DFT results

| compound | symmetry | case | expt. | theory | V/N [Å³/atom] |
|---|---|---|---|---|---|
| ZrHfNbN₃ | No. 156 | -0.75% biaxial strain in the (0001) plane | - | r2SCAN+SOC | 11.4 |
| Ta₃NbAsSb₃ | No. 8 | - | - | r²SCAN | 20.2 |
| Ca₂PdSn | No. 123 | - | - | GGA-PBEsol | 23.9 |
| Ba₅In | No. 123 | +1.2% biaxial strain in the (100) plane | - | HSE | 59.5 |
| CaNi₄O₈ | No. 166 | -1.5% uniaxial strain along [0001] | - | HISS | 11.6 |
| ScTiAl₆ | No. 187 | - | - | r²SCAN | 16.3 |
| Nb₆InSn | No. 200 | +2% uniaxial strain along [001] | - | PET-MAD-S 1.6 (machine-learned potential) | 18.9 |
| SrSbH | No. 11 | - | - | HSE | 26.3 |
| KSrHf₂O₆ | No. 123 | - | - | HSE | 14.2 |
| V₄Au₃ | No. 191 | - | - | r²SCAN | 15.7 |
| LaAgOSe | No. 129 | - | - | vdW-DF2 | 22.2 |
| InGa₃N₃Sb | No. 156 | - | - | PET-MAD-S 1.6 (machine-learned potential) | 16.6 |
| Ti₄NO | No. 10 | - | - | r²SCAN | 12.2 |
| ScAlN2 | R3m | -1% biaxial strain in the (11-20) plane | - | GGA-PBEsol | 12.2 |
| MgCuAs | No. 129 | - | volume = 16.31 Å³/atom (diffraction) | GGA-PBEsol | 16.2 |
| Al₅PSb₄ | No. 160 | - | - | LAK | 28.6 |
| TaTi₅C₆ | No. 164 | - | - | PET-OMat-S (machine-learned potential) | 10.4 |
| V₄ZrS₅Se₅ | No. 156 | - | - | rVV10 | 20.4 |
| Au2ZnGeTe2Se2 | P1 | - | - | PET-MAD-S 1.6 (machine-learned potential) | 27.5 |
| TiAl₃N₄ | No. 221 | - | - | LDA | 8.5 |
| PbAs₂Te₄ | No. 166 | - | - | LDA | 28.1 |
| Ga₂TeS | No. 186 | at 1 GPa | - | PET-OMat-S+D3(BJ) (machine-learned potential) | 24.9 |
| ScGaS₃ | No. 11 | - | - | PET-OMat-S+D3(BJ) (machine-learned potential) | 22.1 |
| Nb₂V₃Al | No. 166 | -1.2% biaxial strain in the (11-20) plane | - | r²SCAN | 15.0 |
| HgCd3S3Se | R3m | - | - | r2SCAN+D3(BJ) | 26.0 |
| SiP | R3m | at 4 GPa | SiP (Cmc21) at ambient pressure: volume = 20.64 Å³/atom (293 K, diffraction) | vdW-DF3-opt2 | 18.5 |
| GaScInN₃ | No. 44 | - | - | r2SCAN+rVV10 | 11.2 |
| SiGe | No. 187 | at 1.5 GPa | - | LDA | 20.6 |
| Sn₆Si₃Ge | No. 160 | -0.5% uniaxial strain along [11-20] | - | GGA-PBEsol | 28.7 |
| Sc2InAl2N5 | R3m | - | - | r²SCAN | 10.4 |
| SrRh2B2N | I4/mmm | at 10 GPa | - | GGA-PBEsol | 11.8 |
| Cd₃Zn₂Se₂Te₃ | No. 160 | -1.5% biaxial strain in the (0001) plane | - | r2SCAN+D3(BJ) | 28.9 |